First-principles data

formula	symmetry	case	expt.	theory	remark	V/N [Å³ per atom]
CaAg3Ga2	Cmmm	+1% biaxial strain in the (001) plane	-	DFT-PBEsol	-	19.2
Al2Se2Te	Immm	-	-	WC	-	23.6
Tl2CdF4	#139	-	-	DFT (r2SCAN)	-	18.9
In3Ga2As2Sb3	#160	-	-	PET-MAD-S 1.6+D3(BJ) (machine-learned potential)	-	29.4
CaBO3	#1	-	-	DFT-PBEsol	-	11.8
TiTa2Al4	#139	-	-	rev-vdW-DF2	-	17.1
SO3	#14	+1.5% biaxial strain in the (001) plane	unstrained SO3 (P21/c): volume = 13.78 Å³/atom (diffraction)	HSE06+D3(BJ)	-	13.6
FeCoNi2	#123	+1% biaxial strain in the (001) plane	-	DFT-PBEsol	-	10.7
WNi4	I4/m	-1.2% uniaxial strain along [110]	unstrained WNi4 (I4/m): volume = 11.67 Å³/atom (diffraction)	DFT-PBEsol	-	11.2
FrInTe2	#194	-	-	hybrid DFT (HSE06)	-	38.5
SrCaHg4	#8	-	-	r2SCAN-L	-	27.6
YbNi2Si2	#139	-	-	DFT-PBEsol	-	14.4
TaNi3	Fmmm	-	TaNi3 (Pmmn): volume = 12.34 Å³/atom (diffraction)	DFT (LDA)	-	11.6
AgCu5	P4/mmm	+0.75% uniaxial strain along [110]	-	EAM (force field)	-	12.8
In2Ge2S7	C2/m	-	-	HISS	doubtful: it relaxed to a cell whose proportions differ from the given one's by over 8%	24.0
Zr2AuGa	#65	-	-	MS-PBEl	-	19.0
V4WRu	#123	-	-	DFT-PBEsol	-	13.4
TaMoRuPt	#47	-	-	BEEF-vdW	-	15.7
Ag2InGaO4	#164	-	-	MACE-MPA-0 (machine-learned potential)	-	14.0
C15 TaV2	-	-	volume = 15.29 Å³/atom (diffraction)	PET-OMAD-S (machine-learned potential)	-	14.6
NaAgSe	#67	-	-	DFT (r2SCAN)	doubtful: it relaxed to a cell whose proportions differ from the given one's by over 8%	27.2
Fe6Ni3Si2Ge	#44	-	-	DFT (r2SCAN)	-	11.3
Cu2CdSiS2Te2	#42	-	-	N12	-	22.9
SrPbSb2O4Cl2	#38	-	-	DFT (LDA)	-	17.9
rhombohedral KNbO3	R3m	-1% biaxial strain in the (11-20) plane	unstrained KNbO3 (P4mm): volume = 12.98 Å³/atom (diffraction)	DFT-PBEsol	-	12.7
Hf2Ge	#140	+1% uniaxial strain along [110]	-	DFT (LDA)	-	18.5
YNi2Ga	#166	-	-	BLYP	-	17.6
In3Ga3As4Sb2	P3m1	-	-	N12	-	27.4
SiGe3	#166	-	-	DFT (r2SCAN)	-	22.1
LaY2O4I	P4/mmm	-	-	mBEEF	-	19.4
Ca2InGaN2	#99	-	-	r2SCAN+SOC	-	17.0
WC-type NbN	#187	-	volume = 10.44 Å³/atom (diffraction)	DFT (r2SCAN)	-	10.9